| Compound | Symmetry | Case | Theory | Remark | Result | measured |
|---|---|---|---|---|---|---|
| Be4Se3O | P-43m | -1% uniaxial strain along [110] | GGA-PBEsol | - | static dielectric constant 9.7 | - |
| NaLaAuAs | F-43m | - | r²SCAN | - | mean electron effective mass 0.16 m_e | - |
| Al2Cu | C2/c | - | HSE | - | density of states within about 0.2 eV of the Fermi level 0.279 states/eV per atom | - |
| Pt$_{2}$SSe | P$\bar{4}$m2 | - | TM | - | volume 19.8 Å³/atom | - |
| KH$_{3}$N$_{3}$C$_{3}$O$_{3}$Cl | R3m | - | r²SCAN | - | density 1.508 g/cm³; mean distance to the nearest neighbour 1.316 Å; lattice constant a 8.235 Å; lattice constant c 11.45 Å; mean distance from the K site to its 3 nearest neighbours 2.546 Å | - |
| GeBi$_{2}$Te$_{4}$ | R$\bar{3}$m | -1.5% uniaxial strain along [0001] | DD-PBE0+SOC | doubtful: the gap is so narrow that the bands may be crossed or inverted | computed band gap 0.08 eV | unstrained GeBi2Te4 (R-3m): band gap 0.2 eV |
| sodium lithium zinc sulfide NaLiZnS$_{2}$ | P3m1 | - | HSE | - | computed smallest direct gap 3.120 eV | NaLiZnS2 (alloy, P-3m1): band gap 3.41 eV (UV-Vis transmission) |
| Ce1 Cl6 Cs1 Rb2 | R3, No. 146 | - | MACE-MPA-0 (machine-learned potential) | - | elastic constant C44 5.16 GPa; Poisson's ratio (Hill average) 0.342; longitudinal speed of sound in a polycrystal 2.703 km/s; transverse speed of sound in a polycrystal 1.324 km/s; elastic Debye temperature 128.1 K | - |
| Sc$_{2}$Sn intermetallic | P6$_{3}$/mmc | - | SevenNet-l3i5 (machine-learned potential) | - | elastic constant C44 15.41 GPa; Poisson's ratio (Hill average) 0.356; longitudinal speed of sound in a polycrystal 4.265 km/s; transverse speed of sound in a polycrystal 2.018 km/s; elastic Debye temperature 238.1 K | - |
| MgPbSn2Te4 | P2/m | - | r²SCAN | - | lowest optical phonon at the zone centre (negative if imaginary) 13.12 cm⁻¹ | - |
| tungsten molybdenum carbide WMoC$_{2}$ | P$\bar{6}$ | - | GGA-PBEsol | - | phonon-limited resistivity at 300 K 21.9 μΩ cm | - |
| CsPdO$_{6}$Br | P312 | - | MN12-L | - | mean electron effective mass 1.72 m_e | - |